First-principles data

At the HSE06+D3 level, wurtzite-stannite MgCu2SiS4 shows a calculated bandgap energy of 3.2 eV. Measurements on it find a band gap of 3.2 eV (powder, UV/Vis/NIR diffuse reflectance). According to AM05, osmium sesquisilicide [#60] has a calculated bandgap energy of 0.8 eV. When it is measured, the band gap is 2.3 eV (orthorhombic). According to r2SCANh, rock-salt europium(II) sulfide [#225] has a calculated bandgap energy of 0.0 eV. Experimentally, it has an optical gap of 1.64 eV (NaCl structure, 300 K, absorption edge, optical absorption). According to BLYP, CsInTe2 [C2/c] has a calculated bandgap energy of 1.1 eV. Experimentally, CsInTe2 (I4/mcm) has a band gap of 2.16 eV. According to HSE06+D3, pyrite-type ruthenium disulphide has a calculated bandgap energy of 1.9 eV. Measurements on RuS2 (Pa-3) find a band gap of 1.3 eV (single crystal, optical). According to G0W0@r2SCAN, plus r2SCAN's shift by spin-orbit coupling, cadmium silicon phosphide chalcopyrite (using the r²SCAN-relaxed structure) has a calculated bandgap energy of 2.1 eV. When it is measured, the band gap is 2.2 eV. According to r2SCAN0, rock-salt manganese monoxide [#225] (using the r2SCAN+U-optimized structure) has a calculated bandgap energy of 4.2 eV. Experiment gives MnO (Fm-3m) a band gap of 3.7 eV. At the HSE06+D3 level, cubic thallium(I) iodide shows a calculated bandgap energy of 2.0 eV. Experimentally, TlI (Cmcm) has a band gap of 2.79 eV. According to QSGW with the vertex, P-phase sodium niobium oxide [#57] (using the r²SCAN-relaxed structure) has a calculated bandgap energy of 5.1 eV. Experimentally, it has a band gap of 3.45 eV (orthorhombic perovskite). According to rVV10, rubidium metaborate [#167] has a calculated bandgap energy of 3.8 eV. At the HSE06 level, stannite-type CZTSe shows a calculated bandgap energy of 0.7 eV. In the lab, Cu2ZnSnSe4 (kesterite) shows a band gap of 1.0 eV (direct). At the DD-RSH-CAM with spin-orbit coupling level, ThOTe [P4/nmm] (on the r2SCAN structure) (remark: it relaxed far from the starting structure) shows a calculated bandgap energy of 1.2 eV. In experiments on it, the optical gap is 1.45 eV (at an unstated temperature, by optical absorption, on a single crystal). According to PBEsol-1/2, cadmium antimonide [#61] (based on the r²SCAN-rVV10 crystal structure) has a calculated bandgap energy of 0.4 eV. When CdSb (Pbca) is measured, the band gap is 0.46 eV. According to HSE06, corrected for spin-orbit coupling, PbCl2-type thorium(IV) sulfide [#62] has a calculated bandgap energy of 1.7 eV. At the HSEsol level, tetragonal sodium thioantimonate [#114] shows a calculated bandgap energy of 3.1 eV. According to HSE06, strontium tetraborate [#31] has a calculated bandgap energy of 9.2 eV. In the lab, it shows an optical gap of 10.33 eV (orthorhombic Pmn21, optical absorption edge). According to HSE06, stephanite (Ag5SbS4) has a calculated bandgap energy of 1.6 eV. In the lab, it shows a band gap of 1.6 eV (stephanite). At the DD-RSH-CAM with spin-orbit coupling level, Ruddlesden-Popper strontium orthotitanate (using the r²SCAN-relaxed structure) shows a calculated bandgap energy of 4.8 eV. When it is measured, the band gap is 3.33 eV (Ruddlesden-Popper n=1 layered perovskite, tetragonal, powder, UV-Vis diffuse reflectance). At the r2SCAN0 level, trirutile cobalt antimonate shows a calculated bandgap energy of 3.4 eV. In the lab, it shows an optical gap of 1.82 eV (powder, UV-visible spectroscopy). At the vdW-DF3-opt2 level, cesium antimony bromide [#164] shows a calculated bandgap energy of 1.8 eV. Measurements on it find an optical gap of 2.52 eV (powder, absorption edge). According to r2SCAN0, tetragonal CsAuCl3 perovskite [I4/mmm] has a calculated bandgap energy of 2.5 eV. According to HSE06, mercury(II) chloride [#62] has a calculated bandgap energy of 4.5 eV. In experiments on it, the band gap is 4.4 eV. According to optB88-vdW, ferroelectric lithium tantalate [#161] has a calculated bandgap energy of 3.8 eV. Experimentally, it has a band gap of 4.7 eV. At the PBEsol-1/2 level, KYTe2O6 [#62] (using the r²SCAN-relaxed structure) shows a calculated bandgap energy of 4.3 eV. According to r2SCAN0, rutile-type magnesium hydride (using the r²SCAN-relaxed structure) has a calculated bandgap energy of 6.0 eV. At the GLLB-SC level, NiPS3 [C2/m] (on the r2SCAN+rVV10 structure) shows a calculated bandgap energy of 2.2 eV. In the lab, it shows an optical gap of 1.6 eV (monoclinic). According to G0W0@r2SCAN, cubic BZO [#221] (using the r²SCAN-relaxed structure) has a calculated bandgap energy of 5.2 eV. In the lab, it shows a band gap of 5.0 eV (perovskite, powder, optical spectroscopy). According to B3LYP, Cs2In2(Te4O10)(TeO3)2 [P-1] has a calculated bandgap energy of 4.7 eV. According to G0W0@r2SCAN, InBiBa2Se5 [#36] (based on the r²SCAN-rVV10 crystal structure) has a calculated bandgap energy of 2.1 eV. Measurements on it find an optical gap of 1.4 eV (powder, 298 K, diffuse reflectance). At the optB88-vdW level, SnGa4S7 [#7] shows a calculated bandgap energy of 2.2 eV. In experiments on it, the band gap is 3.1 eV. According to HSE06, antifluorite lithium selenide has a calculated bandgap energy of 3.8 eV. At the B3LYP level, NiDySb [#216] (remark: 4f levels left out) shows a calculated bandgap energy of 0.9 eV. As measured, it has a band gap of 0.13 eV (quoted experiment).